First-principles data

[PBEsol] C1 Ca2 La1 P1 (P4mm, no. 99), under an applied pressure of 4 GPa: calculated band gap = 0.0 eV
[PET-OMat-S (machine-learned potential)] In1 N3 Y2 (P-3m1, no. 164): elastic constant C44 = 89.54 GPa, Poisson's ratio (Hill average) = 0.235, longitudinal speed of sound in a polycrystal = 6.557 km/s, transverse speed of sound in a polycrystal = 3.860 km/s, elastic Debye temperature = 526.4 K
[MACE-MPA-0 (machine-learned potential)] MgZnSSe (P3m1), +2% biaxial strain in the (0001) plane: energy relative to the unstrained cell = 5.809 meV/atom, mean in-plane stress, positive in tension = 1.922 GPa
[PBEsol] Mn2 Nb1 O8 Ti1 (Cmmm, no. 65), using the TiV2NbO8 cell parameters: calculated band gap = 0.0 eV
[PBE] Ge2 Hf1 O8 Zr1 (I-4, no. 82), -1.5% uniaxial strain parallel to [110]: mean electron effective mass = 0.79 m_e
[PBEsol] GeSi7C8 (P3m1), -1% uniaxial strain along [0001]: hole mass (harmonic mean over directions) = 0.662 m_e, energy relative to the unstrained cell = 1.770 meV/atom, uniaxial stress, positive in tension = -5.300 GPa
[WC] Mg5 S4 Se1 (R3m, no. 160) (remark: doubtful: it includes the strain energy of another functional's geometry): formation energy = -1.4 eV/atom
[PBEsol] Ge1 Si1 (Cm, no. 8), under biaxial strain of +3.6% in the (001) plane: mean in-plane stress, positive in tension = 5.312 GPa
[SevenNet-0 (machine-learned potential)] hcp aluminum (P63/mmc, no. 194): volume = 16 Å³/atom; vs expt.: Al (Fm-3m): volume = 16.60 Å³/atom (diffraction)
[r²SCAN] InAlPAs (Pmm2): lattice constant a = 4.070 Å, lattice constant b = 4.097 Å, lattice constant c = 5.793 Å, density = 4.258 g/cm³, mean distance to the nearest neighbour = 2.455 Å
[PBE] Hf1 O8 Ti2 Zr1 (P-1, no. 2), under biaxial strain of -1% in the (001) plane: lattice constant a = 4.734 Å, lattice constant b = 5.605 Å, lattice constant c = 5.704 Å, density = 5.882 g/cm³, mean distance to the nearest neighbour = 1.983 Å, shortest distance from Ti to its first shell of neighbours = 1.944 Å
[PET-MAD-S 1.6 (machine-learned potential)] C1 N2 Te1 Zn6 (Pmn21, no. 31): formation energy = 0.2 eV/atom